DFT results

In2GaP3 (space group P3m1), Pb substituting for In (site 2 of 2), 1 in 8 by GGA-PBEsol -> ΔE_sub 1.5 eV
SnSSe (space group No. 186), freestanding sheet, 1 ML by HSE06@PBE -> calculated band gap 1.6 eV; vs expt.: SnSSe (alloy, P-3m1): band gap 1.59 eV (nanostructure, diffuse reflectance)
ordered Sc₀.₈₇₅In₀.₁₂₅N (space group No. 12), neutral interstitial Li atom (Liᵢ), cell size N_atoms = 32 by optB86b-vdW -> calculated maximum gap around the Fermi energy 0.540 eV, calculated electronic gap between occupied and empty levels 0.000 eV
TaNbO5 (space group Pmn21), (100) surface, 9.5 Å film by LDA -> conduction band minimum below the vacuum level 4.4 eV
VTiTe₄ (space group No. 10), freestanding sheet, 1 ML by PBE+D3(BJ) -> work function φ 4.7 eV
Pd₆Ge₂Si (space group No. 189) by GGA-PBE -> E_form -0.6 eV atom⁻¹
WTeO₆ (space group No. 148), (101̄0) surface plane, 4.4 Å thick film by HSEsol -> calculated smallest direct gap 2.549 eV
NiCo₃Ge₂ (space group No. 6) by r²SCAN -> lattice parameter a 4.987 Å, lattice parameter b 3.818 Å, cell length c 7.185 Å, volumetric mass density 9.243 g/cm3, ⟨dNN⟩ 2.365 Å, cell angle beta (conventional cell) 90.99 °
AuMn (space group No. 221), substitutional Cr on the Mn site (Cr_Mn), substituted fraction x = 1/16 by MACE-MPA-0 (machine-learned potential) (remark: not the ground state) -> ΔE_sub 0.5 eV
hexagonal close-packed Pd, (101̄0) surface plane, 9.4 Å thick film by GGA-PBEsol -> surface energy 1.7 J m-2; vs expt.: Pd (fcc, Fm-3m): mean surface energy 2.1 J/m²
Zn2SeTe (space group P3m1) by PET-OMAD-S (machine-learned potential) -> C44 20.45 GPa
Al₄CuRu (space group No. 166), neutral Ru vacancy (V_Ru), pure-element reservoirs, 24-atom supercell by LDA (remark: doubtful: it includes the strain energy of another functional's geometry) -> E_f 1.6 eV
FeBi₂ScO₆ (space group No. 146) by r²SCAN (remark: not the ground state) -> calculated maximum gap around the Fermi energy 1.960 eV, calculated electronic gap between occupied and empty levels 1.960 eV
PdSi (space group P4/nmm) by GGA-PBEsol (remark: doubtful: it includes the strain energy of another functional's geometry) -> E_form -0.6 eV atom⁻¹; vs expt.: PdSi (Pnma): formation enthalpy -57.7 kJ/mol (298 K)
YTiSi (space group P4/nmm), neutral H interstitial, 24-atom cell, from the pure elements by MACE-MPA-0 (machine-learned potential) -> E_f -1.0 eV
tetrataenite (NiFe), (110) surface plane, 7.0 Å thick film by MEAM (force field) -> surface energy 2.1 J m-2
Al2O3 (space group Pbcn), (100) surface, 10.6 Å film by GGA-PBE -> ionization potential 6.1 eV
MoGeSi (space group No. 107), (110) surface plane, 9.3 Å thick film by revPBE -> work function φ 4.2 eV
Sn3CSi20 (space group P3m1) by GGA-PBE -> density of states N(E) averaged over approximately EF ± 0.4 eV 0.087 states/eV per atom, mixing enthalpy with respect to P3m1 SnSi₅ and P3m1 CSi₅ -13.71 meV per atom
CuCoRu₂ (space group No. 47) by GGA-PBEsol (remark: doubtful) -> average volume per atom 12 A^3/atom
GeBiSbTe₄, freestanding sheet by LDA -> calculated maximum gap around the Fermi energy 0.264 eV, calculated electronic gap between occupied and empty levels 0.264 eV
HfZrO4 (space group P21/c), (010) surface, 4.8 Å film by GGA-PBEsol -> conduction band minimum below the vacuum level 3.3 eV
SnPtSe3S, sheet by GGA-PBE -> ionization potential 5.5 eV
In3AlGa2P3As3 (space group Cm), (010) surface, 6.1 Å film by PBEsol+D3 -> conduction band minimum below the vacuum level 4.8 eV
ordered Ta₀.₄Nb₀.₆N (space group No. 187), substitutional Mo on the Ta site (Mo_Ta), substituted fraction x = 1/8 by r2SCAN+SOC -> density of states N(E) averaged over approximately EF ± 0.4 eV 0.075 states/eV per atom
SnCuMn₂ (space group No. 40) by PET-OMat-S (machine-learned potential) -> shear modulus (VRH average) 45.53 GPa, Hill-averaged Young's modulus 111.3 GPa, Poisson's ratio (Voigt–Reuss–Hill average) 0.222, longitudinal wave speed cL in a polycrystal 3.925 km s⁻¹, transverse elastic wave velocity in the polycrystal 2.346 km s⁻¹, elastic-constant Debye temperature TD 315.8 K
ordered Al₀.₇₅Ga₀.₂₅N (space group No. 221) by LDA -> calculated maximum gap around the Fermi energy 1.518 eV, calculated electronic gap between occupied and empty levels 1.518 eV; vs expt.: Al0.75Ga0.25N (alloy, P63mc): band gap 5.2 eV (film, doped, 295 K, photoluminescence)
GeTi3O8 (space group C222), N substituting for O (site 1 of 3), 4.17% N by PBE0 (remark: doubtful) -> calculated maximum gap around the Fermi energy 3.010 eV
ordered Zr₀.₅Ti₀.₅Si (space group No. 11) by LDA -> density of states N(E) averaged over approximately EF ± 0.4 eV 0.392 states/eV per atom
cubic diamond (C), neutral interstitial F atom (Fᵢ), pure-element reservoirs, 54-atom supercell by LDA (remark: doubtful: it includes the strain energy of another functional's geometry) -> E_f 11.5 eV
NaCl-type ZrAs, neutral As vacancy (V_As), in the zirconium-rich limit, using a cell of 32 atoms by SevenNet-0 (machine-learned potential) -> E_f 0.7 eV
YScN2 (space group P4/mmm), (110) surface, 9.5 Å film by GGA-PBE -> ⟨dNN⟩ 2.251 Å, geometric slab thickness excluding atomic radii 7.198 Å, separation of the closest pair of atoms 2.134 Å